rev-vdW-DF2 run on Ge2Al2Te5 (P-3m1, #164), in the Ge2Ga2Te5 lattice (remark: doubtful) finished: mean density of states in a window of roughly ±0.2 eV centred on E_F = 0.125 states/eV per atom
PBE run on BiLiGe2O6 (P4/mmm, #123) finished: cell length a = 3.773 Å, unit-cell edge length c = 7.675 Å, calculated density = 6.946 g/cm^3, mean nearest-neighbour distance = 2.035 Å, shortest Ge nearest-neighbour distance = 1.820 Å, longest Ge bond length in the first coordination shell = 2.018 Å
PBE+D3(BJ) run on tetragonal BiOCl (P4/nmm) finished: cell length a = 3.907 Å, unit-cell edge length c = 7.328 Å, calculated density = 7.730 g/cm^3, mean nearest-neighbour distance = 2.576 Å, shortest O nearest-neighbour distance = 2.331 Å, longest O bond length in the first coordination shell = 2.331 Å; vs experiment: a = 3.891, c = 7.369 Å (PbFCl type, 299 K), density = 7.72 g/cm³ (tetragonal, 298 K)
PBE+D3(BJ) run on Ga2InBi3 (P-3m1) (remark: doubtful: the k-mesh, or the interpolation on it, may be too coarse) finished: mean density of states in a window of roughly ±0.2 eV centred on E_F = 0.530 states/eV per atom
PBEsol run on CuK5Se3 (P-62m, #189) (remark: doubtful) finished: directionally averaged hole effective mass (harmonic mean) = 6.692 mₑ
PBEsol run on AlPO4 (I-4, #82) finished: cell volume per atom = 15.8 A^3/atom; vs experiment: AlPO4 (P3121): volume = 12.89 Å³/atom (diffraction)
PBE run on AlFe3O6 (R3, #146), [0001] axis strained uniaxially by -0.8% finished: average lateral strain = 0.203 %
HSE06 run on GeSi11 (Pmm2, #25) finished: computed E_gap = 1.17 eV